First-principles data

At the r2SCAN+rVV10 level, MgCuAs (Pnma) shows a volume of 16.1 Å³ per atom. Experimentally, it has a volume of 16.40 Å³/atom (diffraction).

According to r2SCAN, intermetallic ZrMoAl (Amm2) has a surface energy of the lowest termination of the easiest face of 1.65 J/m².

At the a search for surface states (r2SCAN) level, Bi2Ti4O11 (C2/m) shows a calculated reach of empty surface states into the gap of 0.00 eV, a calculated reach of filled surface states into the gap of 0.00 eV and a calculated part of the gap that surface states fill of 0.00 eV.

According to r2SCAN, a Ca3AsP2(11-20) slab (P-62m) has a surface energy of 0.80 J/m².